Computed values

formula  space group  case  measured  functional  theoretical energy gap [eV]
Cr₂O₃  -  slab model of the (010) surface, about 8 Å thick, with Al for the outermost Cr  -  MS-B86bl  1.2
In₃Al₂P₃Sb₂  Imm2  -  -  DFT-PBEsol  0.5
VPt₄S₃Se₇  Cm  isolated sheet, 1 layer  -  HSE06+D3(BJ)  1.0
Cu3SbSe4  Pmm2  -  Cu3SbSe4 (I-42m): band gap 0.31 eV (298 K)  DFT-PBEsol  0.0
ZrTi₄Ir  C2/m  (010)-oriented surface, 6.7 Å film  -  HSE12  0.0
MgLaCu₂Ga₂  P3̄m1  (101̄0)-oriented surface, 11.0 Å film  -  HISS  0.0
CoRhTe₂Br₂  Pm  -  -  hybrid DFT (HSE06)  1.4
ScSe₂  P1̄  -  -  r2SCAN+D3(BJ)  1.1
K₂HSBr  P2₁/m  -  -  r2SCAN+D4  4.1
CrMnO₂F₂  Cmmm  -  -  r2SCAN+rVV10  0.0
La₂Sc  -  slab model of the (110) surface, about 10 Å thick  -  hybrid DFT (HSE06)  0.0
BeZn3SeTe3  Cm  (010) surface, 10.3 Å film  -  vdW-DF3-opt1  1.7
AuGaTe₃  P1̄  (010)-oriented surface, 12.8 Å film  -  hybrid DFT (HSE06)  0.4
PbFAt  P4/nmm  isolated sheet, 2 layers  -  hybrid DFT (HSE06)  2.5
MgPb₃S₂Se₂  R3m  (112̄0)-oriented surface, 4.1 Å film  -  DFT-PBEsol  2.2
Cr₂GaC  R3m  (112̄0)-oriented surface, 8.5 Å film  bulk Cr2GaC (Cr2AlC type, P63/mmc): band gap 0 eV (a metal, no gap)  BEEF-vdW  0.0
Zr5ZnPb3  P63/mcm  -  -  HSE12s  0.0
YNi₆Ge₆  P6/mmm  (101̄1)-oriented surface, 7.7 Å film  -  hybrid DFT (HSE06)  0.0
InTe  C2/m  -  InTe (tetragonal TlSe-type, I4/mcm): band gap 0.4 eV (77 K, scanning tunnelling spectroscopy)  HSE06+D3(BJ)  0.9
MoPt4  I4/m  (100) surface, 6.2 Å film  -  hybrid DFT (HSE06)  0.0
In₅P₂As₃  C2  (100)-oriented surface, 14.2 Å film  In5P2As3 (alloy, F-43m): band gap 0.79 eV (film, 77 K, photoluminescence)  HISS  1.5
CaLa₂Pd  Pnma  (100)-oriented surface, 11.1 Å film  -  DFT-PBEsol  0.0
CsScCdBr₆  P312  (112̄0)-oriented surface, 14.0 Å film  -  hybrid DFT (HSE06)  4.1
Y₄CoAg  C2/c  (100)-oriented surface, 8.1 Å film  -  DFT-PBEsol  0.0